When Ti2VIn (Cmcm) is calculated with DFT (r2SCAN), the calculated density is 6.16 g/cc, the signed distance to the hull of all other phases (positive above) is 22 meV atom⁻¹, the cohesive energy (E_coh) is 4.28 eV per atom and the density of states at the Fermi energy is 0.35 per eV per atom.
We ran r2SCAN+U on Ba8LaCr7F40 (P1) and found that its theoretical VBM–CBM gap is 3.81 eV.
We ran r2SCAN+U on Li3Ni4SbO8 (P-1) and found that its net magnetization is 0.00 μ_B/atom.
We ran hybrid DFT (HSE06) on Na8Tl7Ni8SbF48 (P3) (remark: the magnetic order is undecided) and found that its net magnetization is 0.00 μ_B/atom.
When ZnS2O6F2 (P-3) is calculated with DFT (r2SCAN), the bulk modulus B is 14 GPa.
We ran DFT (r2SCAN) on TcFe5Ga4 (Pmmm) and found that its modulus of rigidity is 53 GPa and its Young modulus is 142 GPa.
When LiMn4N4 (I4/m) is calculated with DFT (r2SCAN), the net magnetization is 0.00 μ_B/atom.
When CsDyO2 (P63/mmc) is calculated with hybrid DFT (HSE06) (remark: 4f levels left out), the theoretical VBM–CBM gap is 4.18 eV.
When orthorhombic Cu2GeSe3 (Imm2) is calculated with r2SCAN, Reuss's bound at 300 K, the Reuss bulk modulus K_R at room temperature (r2SCAN) is 64.4 GPa.
When Cu3Au4Ga (Pmma) is calculated with DFT (r2SCAN), the theoretical VBM–CBM gap is 0.00 eV.
When an interstitial Na atom (Na(i)) in BaSm5Al3Si9ON20 (P1) is calculated with the study of a defect in HSE06 (with r2SCAN's lattice and size correction) (remark: 4f levels left out), the HSE06 donor ionization energy is 0.72 eV, the acceptor transition level of the defect above the valence band maximum (HSE06) is 3.32 eV and the HSE06 energy separation between the deepest defect level and the nearest band edge is 0.72 eV.
When Cu3AsSe4 (I-42m) is calculated with r2SCAN+rVV10, the elongation of the equilibrium crystal habit is 1, the flatness of the Wulff construction is 1.04, the Wulff-averaged surface energy is 0.453 J m-2, the formation energy at a particle size of 5 nm is -0.104 eV per atom and the Wadell sphericity of the Wulff polyhedron is 0.93.
We ran DFT (r2SCAN) on FePd2 (01-11) (P-3m1) and found that its γ_surf is 1.53 J m-2.
When TaReAs (Pnma) is calculated with DFT (r2SCAN), the theoretical VBM–CBM gap is 0.00 eV.
We ran DFT (r2SCAN) on beta-Ta2H (C222) and found that its volume is 12.9 Å³/atom.
We ran DFT (r2SCAN) on the (104) surface of GdCo2Si2 (I4/mmm) and found that its γ_surf is 1.83 J m-2.
As measured, ZnO (P63mc) has a saturation moment per atom of 0.0045 μB (298 K, defect-induced, 480 nm sputtered oxygen-tuned film; thicker films diamagnetic, SQUID magnetometry). We ran DFT (r2SCAN) on rock-salt ZnO and found that its net magnetization is 0.00 μ_B/atom.
In experiments on LiZr2(PO4)3 (P21/c), the volume is 13.55 Å³/atom (diffraction). We ran r2SCAN+rVV10 on beta′-LiZr2(PO4)3 and found that its volume is 13.5 Å³/atom.
When In2GeTe4 (I-4) is calculated with r2SCAN+rVV10, the calculated density is 5.33 g/cc, the signed distance to the hull of all other phases (positive above) is 111 meV atom⁻¹ and the cohesive energy (E_coh) is 2.98 eV per atom.
When CsCuO (I4/mmm) is calculated with hybrid DFT (HSE06), the theoretical VBM–CBM gap is 2.41 eV.
When CuTa2S4 (Pnma) is calculated with r2SCAN+D4, the ΔH_f is -1.11 eV per atom.
We ran DFT (r2SCAN) on the (11-1) surface of TlGa15Ge8S8 (C2) (remark: may be polar) and found that its γ_surf is 0.69 J m-2.
We ran r2SCAN+rVV10 on Ag8Cd4HfSi3Te8Se8 (C2) and found that its bulk modulus B is 43 GPa.
When SnGe4O9 (P321) is calculated with hybrid DFT (HSE06), the volume is 12.8 Å³/atom.